When TiMoS4 (P-6m2) (+1% biaxial strain in the (0001) plane) is calculated with GFN1-xTB (tight binding) (remark: doubtful: it relaxed to a cell whose proportions differ from the given one's by over 8%), the calculated direct band gap is 0.479 eV.
We ran WC on MnSnCl6 (P312) (remark: not the ground state) and found that its enthalpy of formation is -0.94 eV per atom.
When Fe6Cu3PdNi2 (P4/mmm, tetragonal) ((001)-plane biaxial strain: -1.5%) is calculated with DFT (PBEsol), the average DOS within approximately ±0.4 eV of the Fermi level is 0.826 states/eV per atom, the spin polarization near the Fermi level is -44.77 %, the largest atomic spin magnetic moment is 2.671 μB, the strain energy per atom is 4.436 meV per atom and the ⟨σ_∥⟩ (tension positive) is -3.862 GPa.
When TiMnCo4 (F-43m, cubic) is calculated with PBEsol+DMFT, the maximum dynamically screened moment of a d shell in the paramagnetic state is 3.660 μB and the instantaneous d-shell moment (maximum over sites) is 3.796 μB.
We ran rSCAN on KBaP (F-43m, cubic) and found that its m_h* (harmonic average over directions) is 1.311 mₑ.
We ran DFT (r2SCAN) on CaGa4O7 (C2/c, monoclinic) and found that its unit-cell edge length a is 13.15 Å, its cell length b is 9.148 Å, its c-axis lattice parameter is 5.636 Å, its density ρ is 4.366 g/cm3, its ⟨d_NN⟩ is 1.873 Å and its β angle of the conventional unit cell is 104.8 degrees.
We ran DFT (r2SCAN) on Mg5PdIn2 (I4/mmm, tetragonal) ((001)-plane biaxial strain: -1%) and found that its out-of-plane strain normal to (001) is 1.077 %.
When Pd4Te3SeCl8 (Cm) is calculated with rev-vdW-DF2, the calculated VBM–CBM gap is 0.69 eV.
When MgZrCd (P4/nmm, tetragonal) is calculated with PET-MAD-S 1.6 (machine-learned potential) (remark: doubtful: it relaxed to a cell whose proportions differ from the given one's by over 8%), the volume per atom is 21.8 A^3/atom.
When K2BrI (P4/mmm, tetragonal) is calculated with vdW-DF3-opt2, the volume per atom is 39.3 A^3/atom.
We ran HISS on ScRhSnAl4 (P4/mmm) (+1% biaxial strain in the (100) plane, other dimensions held) and found that its calculated VBM–CBM gap is 0.00 eV.
Experimentally, BaTiO3 (perovskite) has a band gap of 3.4 eV (thermal gap (electron-hole ionisation enthalpy), extrapolated to 0 K). When BTO (BaTiO3) (P63/mmc, hexagonal) is calculated with OFR2, the calculated VBM–CBM gap is 1.78 eV.
When GeHf4C4Sn (I-4) is calculated with DFT (PBEsol), the enthalpy of formation is 0.10 eV per atom.
We ran r2SCAN+rVV10 on LiRhSe2 (P-3m1, trigonal) and found that its volume per atom is 17.8 A^3/atom.
When Mg2Zn3Se4Te (Imm2, orthorhombic) is calculated with DFT (r2SCAN), the enthalpy of formation is -1.00 eV per atom.
When Sc2MnCuSn4 (Amm2) is calculated with WC, the net spin moment is 0.26 Bohr magnetons per atom.
We ran DFT (r2SCAN) on MnFeCo20Cu2 (Amm2, orthorhombic) and found that its net spin moment is 1.73 Bohr magnetons per atom.
We ran DFT (PBEsol) on CoIrF6 (P-3, trigonal) and found that its density ρ is 6.458 g/cm3, its ⟨d_NN⟩ is 1.928 Å, its unit-cell edge length a is 4.914 Å and its c-axis lattice parameter is 13.47 Å.
When yttrium oxytelluride (Y2O2Te) (I4/mmm, tetragonal) ((110)-plane biaxial strain: +2%) is calculated with EV93, the m_h* (harmonic average over directions) is 0.446 mₑ.
When TiRuAl (Amm2, orthorhombic) (+3% uniaxial strain parallel to [001]) is calculated with DFT (r2SCAN), the largest Ti–ligand distance in the first coordination shell is 3.205 Å and the mean lateral strain ε_lat is -0.937 %.
When CaPtGa6 (P4/mmm, tetragonal) is calculated with MS-PBEl, the enthalpy of formation is -0.51 eV per atom.
Experiment gives C10H20MgO12 (P-1) at ambient pressure a volume of 8.84 Å³/atom (296 K, diffraction). When C10H20MgO12 (P-1, triclinic) (1 GPa) is calculated with r2SCAN+D3(BJ), the volume per atom is 8.0 A^3/atom.
When r-boron nitride (3 GPa) is calculated with BEEF-vdW (remark: doubtful), the m_h* (harmonic average over directions) is 0.959 mₑ.
We ran DFT-LDA on PtTaF6 (C2/m, monoclinic) ((100)-plane biaxial strain: -1.2%) and found that its volume per atom is 13.4 A^3/atom.